Ba1 Cu1 O5 Sm2 in Pnma | DFT-LDA | average volume per atom: 13.7 Å^3/atom [measured: volume 14.42 Å³/atom (diffraction)]
hcp Co in P63/mmc | HSE06 hybrid DFT | average volume per atom: 12.1 Å^3/atom [measured: volume 11.07 Å³/atom (diffraction)]
Cl1 In1 S4 Sb2 in C2/m | PBE+D3 | average volume per atom: 23.8 Å^3/atom [measured: volume 24.32 Å³/atom (293 K, diffraction)]
Sr2PbO4-type cadmium orthostannate | revPBE+D3 | average volume per atom: 12.9 Å^3/atom [measured: volume 12.51 Å³/atom (diffraction)]
LaTe₃ (lanthanum tritelluride) in Cmcm | SCAN | average volume per atom: 32.9 Å^3/atom
cubic chromium mononitride | rVV10 | average volume per atom: 9.0 Å^3/atom [measured: volume 8.92 Å³/atom (diffraction)]
Rb2AgVS4 in Fddd | vdW-DF3-opt2 | average volume per atom: 27.0 Å^3/atom [measured: volume 28.16 Å³/atom (diffraction)]
Sr2InNbO6 in P21/c | HSE06+D3 | average volume per atom: 13.0 Å^3/atom [measured: volume 13.35 Å³/atom (diffraction)]
EuO in Fm-3m | r2SCAN0 | average volume per atom: 16.7 Å^3/atom [measured: volume 17.01 Å³/atom (diffraction)]
Cs2 Ge3 Te8 Zn1 in P2₁2₁2₁ | DFT (PBEsol) | average volume per atom: 34.8 Å^3/atom [measured: volume 35.86 Å³/atom (293 K, diffraction)]
Sm2Mn3Sb4S12 in C2/m | DFT (PBE) | average volume per atom: 22.2 Å^3/atom [measured: volume 22.05 Å³/atom (293 K, diffraction)]
Si2ON2 in Cmc21 | HSE06 hybrid DFT | average volume per atom: 11.9 Å^3/atom [measured: volume 11.82 Å³/atom (diffraction)]